crystal  symmetry  case  functional  result  observed
ZnSiO3  R32  ε_[11-20] = +4.5%, uniaxial  rigid-ion Morse (force field)  mean atomic volume 9.1 Å³/atom  unstrained ZnSiO3 (C2/c): volume 11.05 Å³/atom (diffraction)
SrCuGaP2  I-4m2  -  WC  ΔH_f -0.60 eV atom⁻¹  -
In4NP2Sb  P-4m2  +2.25% shear, axes [001] and [100]  r²SCAN  average nearest-neighbor distance ⟨d_NN⟩ 2.474 Å; shortest In nearest-neighbour distance 2.294 Å; maximum first-shell bond length around indium 2.768 Å  -
Mn2VSbS5  -  sheet  HSE  net spin moment 1.33 μ_B/atom  -
Nb2RuPt  P4/mmm  -  rev-vdW-DF2  calculated bandgap energy 0.00 eV  -
B1 LiH  -  ε_[111] = -2%, uniaxial  GGA-PBE  mean atomic volume 7.9 Å³/atom  unstrained LiH (Fm-3m): volume 8.16 Å³/atom (diffraction)
WMoS2Se2  Cm  +0.5% isotropic strain within the (100) plane  LDA  E(ε) − E(0) 0.766 meV/atom; direction-averaged in-plane stress σ_ip (positive for tension) 1.303 GPa  -
ordered Ta0.5Nb0.5P  Imm2  +1% isotropic strain within the (001) plane  HSE  calculated bandgap energy 0.00 eV  -
beta-NaS  -  +1% isotropic strain within the (0001) plane  PBE+D3(BJ)  E(ε) − E(0) 0.774 meV/atom; direction-averaged in-plane stress σ_ip (positive for tension) 0.787 GPa  -
HfNb2TaC4  R3m  in the HfNb2VC4 lattice  LAK  density of states within about 0.2 eV of the Fermi energy 0.264 states/eV per atom  -
NaAgB2Se4  I422  -  GGA-PBEsol  calculated bandgap energy 0.62 eV  -
CaSnO2  Pmma  -  GGA-PBEsol  ΔH_f -2.08 eV atom⁻¹  -
α-quartz GeO2  -  +2% isotropic strain within the (10-10) plane  GGA-PBE  calculated minimum direct energy gap 3.207 eV  unstrained GeO2 (hexagonal, quartz type, P3121): band gap 6.6 eV
In3GaSe3S  P3m1  +1.5% isotropic strain within the (0001) plane  PBE+D3(BJ)  ε_zz (z normal to the (0001) plane) -0.983 %  -
Na2BiSbO6  R3  -  GGA-PBE  m_e* 0.42 m_e  -
ZrSi3  I4/mmm  in the ZrGa3 lattice  GGA-PBE  minimum optical phonon frequency ω_min at the Γ point (imaginary modes negative) 28.54 cm^-1  -